Computed values

When NiFe (P4/mmm) (in the unit cell of FePd) is calculated with EAM (force field) (remark: without LO-TO splitting), the highest optical phonon frequency at Γ is 191 cm^-1.
We ran PET-OMat-S (machine-learned potential) on VTiCoSi2 (I-4m2) (remark: without LO-TO splitting) and found that its highest optical phonon frequency at Γ is 572 cm^-1.
We ran EAM (force field) on NiPdCo2 (P2_1/m) (remark: without LO-TO splitting) and found that its highest optical phonon frequency at Γ is 286 cm^-1.
When MgS (F-43m) is calculated with r2SCAN (remark: without LO-TO splitting), the highest optical phonon frequency at Γ is 339 cm^-1. In the lab, MgS (Fm-3m) shows a highest zone-centre phonon of 240 cm⁻¹ (infrared spectroscopy).